Computed values

[SevenNet-l3i5 (machine-learned potential)] YSH [P-6m2]: volume per atom = 15 Å3/atom
[SevenNet-l3i5 (machine-learned potential)] Mn3Fe2Ni [I4/mmm]: volume per atom = 12 Å3/atom
[SevenNet-0 (machine-learned potential)] K2CdSi [Cmcm]: volume per atom = 33 Å3/atom
[Hartree-Fock] ZnAlSbSe [R3m]: volume per atom = 28 Å3/atom
[r2SCAN+rVV10] 2H-tantalum disulfide [P6_3/mmc], -1.2% uniaxial strain along [1-100]: volume per atom = 19 Å3/atom [measured: unstrained TaS2 (P63/mmc): volume 19.18 Å³/atom (diffraction)]
[DFT (r2SCAN)] LiLa2RuO6 [P21/c]: volume per atom = 12 Å3/atom [measured: volume 12.20 Å³/atom (diffraction)]
[optPBE-vdW] NaScS2 [R-3m], -3% uniaxial strain along [11-20]: volume per atom = 20 Å3/atom
[EAM (force field)] NiAu [R-3m]: volume per atom = 14 Å3/atom
[PET-OMAD-S (machine-learned potential)] In2Al4As3P3 [P3m1], +1.5% biaxial strain in the (0001) plane: volume per atom = 24 Å3/atom
[rVV10] C14H24Sn2 [C2/m]: volume per atom = 11 Å3/atom
[DFT (r2SCAN)] Co3Ni2Cu2 [R3m]: volume per atom = 11 Å3/atom
[DFT (PBEsol)] NaAlSiO4 [I-4], I-4 order with 33% unlike pairs: volume per atom = 14 Å3/atom [measured: NaAlSiO4 (P32): volume 13.44 Å³/atom (300 K, diffraction)]
[hybrid DFT (HSE06)] Hf5Os4Co [P4/mmm]: volume per atom = 17 Å3/atom
[hybrid DFT (HSE06)] ordered Ba0.5Sr0.25Ca0.25S [P2/m]: volume per atom = 29 Å3/atom
[r2SCAN+D3(BJ)] C30H12O4 [P-1], at 6 GPa: volume per atom = 8 Å3/atom [measured: C30H12O4 (P-1) at ambient pressure: volume 9.88 Å³/atom (298 K, diffraction)]
[DFT-LDA] hexagonal zinc telluride [P6_3mc]: volume per atom = 27 Å3/atom [measured: volume 27.59 Å³/atom (diffraction)]